Computed values

Cd3Zn2Se2S2Te [Imm2] was studied in Stillinger-Weber (force field), where its mean atomic volume equals 26 Å3/atom.
In experiments on unstrained CdSe (P63mc), the volume is 28.05 Å³/atom (diffraction). zinc-blende cadmium(II) selenide (-1% biaxial strain in the (110) plane) was studied in DFT-HSE06, where its mean atomic volume equals 29 Å3/atom.
inverse perovskite La3InO (at 1.5 GPa) was studied in MACE-MPA-0 (machine-learned potential), where its mean atomic volume equals 25 Å3/atom.
Within SevenNet-0 (machine-learned potential), ZnTiPt6 [P4/mmm] is found to have a mean atomic volume of 15 Å3/atom.
In2Al4P5As [P3m1, no. 156] was studied in GFN1-xTB (tight binding), where its mean atomic volume equals 23 Å3/atom.
Within vdW-DF2, In2Al2NP3 [Amm2, no. 38] (-4.5% biaxial strain in the (001) plane) is found to have a mean atomic volume of 21 Å3/atom.
Within DFT-HSE06, ZrCr5Ga2 [P-4m2, no. 115] is found to have a mean atomic volume of 13 Å3/atom.
In experiments on GeO2 (P42/mnm), the volume is 9.26 Å³/atom (diffraction). Within DFT-r2SCAN, germanium(IV) oxide [Ibam, no. 72] is found to have a mean atomic volume of 15 Å3/atom.
Within MACE-MPA-0 (machine-learned potential), cobalt monoaluminide [P6/mmm, no. 191] is found to have a mean atomic volume of 14 Å3/atom.
Within MACE-MPA-0 (machine-learned potential), Al6WO12 [R-3] is found to have a mean atomic volume of 9 Å3/atom.
Within PET-OMat-S (machine-learned potential), BaSn2O3 [C2/c, no. 15] is found to have a mean atomic volume of 22 Å3/atom.
ordered Ba0.5Ca0.5Mo2O4 [Amm2, no. 38] (+2.4% uniaxial strain along [001]) was studied in DFT-r2SCAN, where its mean atomic volume equals 12 Å3/atom.
In2Sb [P63/mmc, no. 194] was studied in DFT-r2SCAN, where its mean atomic volume equals 27 Å3/atom.
Within DFT-PBEsol, ScRhAg2 [I4/mmm, no. 139] is found to have a mean atomic volume of 16 Å3/atom.
Within DFT-r2SCAN, Ag2GeSeTe2 [Cmc21] is found to have a mean atomic volume of 29 Å3/atom.
Ta2AgCu [P4mm, no. 99] was studied in DFT-r2SCAN, where its mean atomic volume equals 16 Å3/atom.